Q: What does r2SCAN give for Li2ZnCl2Br2 (Cmmm, orthorhombic)?
A: The volume per atom is 21 A^3/atom.

Task: estimate the LDA result for Ti2BiSbAs2 (Cm, monoclinic).
Answer: volume per atom 19 A^3/atom

Task: estimate the HSE06 result for NaO3 (P21) (+0.5% uniaxial strain along [001]) (remark: doubtful: it relaxed to a cell whose proportions differ from the given one's by over 8%).
Answer: volume per atom 14 A^3/atom
In the lab, unstrained NaO3 (Imm2) shows a volume of 13.33 Å³/atom (diffraction).

Task: estimate the PBEsol result for SnAgSb (P4/nmm, tetragonal).
Answer: volume per atom 24 A^3/atom